Simulation summary

We ran HSE06@PBE on GeSi2O6 (C2) and found that its computed minimum direct band gap is 7.034 eV.
We ran PET-OMat-S (machine-learned potential) on CoNiCu2 (Pmm2) (uniaxial [001] strain of +1.5%, laterally clamped) and found that its elastic strain energy is 2.138 meV atom⁻¹ and its uniaxial stress (+ tensile, − compressive) is 3.964 GPa.
When CuSiO3 (Pmn21) (at 2 GPa) is calculated with DFT-r2SCAN, the cell volume per atom is 11.6 Å^3/atom. Experimentally, CuSiO3 (R-3) at ambient pressure has a volume of 15.50 Å³/atom (diffraction).
When TaWTi2Si4 (Pmm2) ((100) plane strained biaxially by +2%, remaining dimensions unchanged) is calculated with DFT-PBEsol, the density of states within about 0.2 eV of the Fermi energy is 0.499 states/eV per atom, the elastic strain energy is 14.41 meV atom⁻¹ and the half-trace of the in-plane stress tensor (compression negative) is 7.626 GPa.
When ordered Hg0.5Zn0.5S (P3m1) (-1.5% uniaxial deformation along [11-20]) is calculated with DFT-PBEsol, the lowest zone-centre optic mode frequency (negative when imaginary) is 38.20 cm^-1.
We ran DFT-PBEsol on Fe2CoPt2Ir3 (Pmm2) and found that its magnetization M is 0.92 μB/atom.
We ran DFT-HSE06 on In4Al2As5Sb (Cm) ((100) plane strained biaxially by +2%, remaining dimensions unchanged) and found that its computed bandgap is 0.69 eV.
When FePtPdNi (Pmmm) is calculated with WC, the density of states within about 0.2 eV of the Fermi energy is 0.795 states/eV per atom, the average v_F is 3.123 10⁵ m/s, the electron spin polarization in an energy window around E_F is -55.79 % and the largest local magnetic moment (spin contribution) is 3.181 μ_B.
We ran DFT-r2SCAN on Sn3S2Te (P-3m1) (remark: without LO-TO splitting) and found that its maximum zone-center phonon frequency (no LO-TO splitting) is 218 cm^-1.
When mackinawite (FeS) (P4/nmm) (lattice fixed to that of FeSe) is calculated with DFT (LDA) (remark: doubtful), the density of states within about 0.2 eV of the Fermi energy is 0.510 states/eV per atom and the average v_F is 3.072 10⁵ m/s.
When ordered Ga0.5Al0.5Sb0.75As0.25 (Pm) is calculated with DFT-PBE, the ρ is 4.634 g/cc, the mean nearest-neighbor separation is 2.579 angstrom, the cell length a is 7.460 angstrom, the b is 8.641 angstrom, the unit-cell edge length c is 7.464 angstrom and the conventional-cell β is 109.3 deg.
We ran PET-OMat-S (machine-learned potential) on Co2PtNiSi4 (Pm) and found that its cell volume per atom is 12.8 Å^3/atom.
We ran DFT-PBEsol on ordered Pt2Ge0.5Si0.5 (P-6m2) (6 GPa) and found that its density of states within about 0.2 eV of the Fermi energy is 0.481 states/eV per atom.
We ran DFT (LDA) on ordered GeS0.8Se0.2 (I4/mmm) and found that its enthalpy of formation is -0.32 eV atom⁻¹.
When Fe4PtNi2 (R-3m) is calculated with DFT-PBE, the ρ is 10.18 g/cc, the mean nearest-neighbor separation is 2.416 angstrom, the cell length a is 4.129 angstrom, the unit-cell edge length c is 17.76 angstrom and the average of the 8 shortest interatomic distances from the Pt site is 2.582 angstrom.
When GeSi5 (I-4m2) is calculated with LAK, the cell volume per atom is 20.9 Å^3/atom.
When NiAgCu2 (P21/m) is calculated with DFT (LDA), the density of states within about 0.2 eV of the Fermi energy is 0.520 states/eV per atom.
When MoSTe (R3m) (biaxially strained by -2.4% in the (0001) plane) is calculated with optB88-vdW, the elastic strain energy is 16.22 meV atom⁻¹ and the half-trace of the in-plane stress tensor (compression negative) is -5.122 GPa.
When RuIr2VO8 (Cmm2) is calculated with PET-OMat-S (machine-learned potential) (remark: without LO-TO splitting), the maximum zone-center phonon frequency (no LO-TO splitting) is 701 cm^-1.
We ran DFT-PBE on Ta4Ti2C3N3 (P-62m) (remark: doubtful: it includes the strain energy of another functional's geometry) and found that its enthalpy of formation is -0.83 eV atom⁻¹.
When ZrHfSiO6 (P2) (at 1 GPa) is calculated with optB88-vdW (remark: doubtful), the hole effective mass (harmonic mean over directions) is 2.362 m0.
We ran DFT-HSE06 on K2NiF6 (Fm-3m) and found that its computed minimum direct band gap is 4.160 eV.
When V2NbMoO8 (Cmmm) (-0.8% uniaxial deformation along [001]) is calculated with PET-OMat-S (machine-learned potential) (remark: doubtful: it relaxed to a cell whose proportions differ from the given one's by over 8%), the elastic strain energy is 0.029 meV atom⁻¹ and the uniaxial stress (+ tensile, − compressive) is -0.445 GPa.
We ran SevenNet-l3i5 (machine-learned potential) on AgCu5I6 (Pm) (uniaxial [010] strain of +1.5%, laterally clamped) and found that its elastic strain energy is 1.097 meV atom⁻¹ and its uniaxial stress (+ tensile, − compressive) is 0.794 GPa.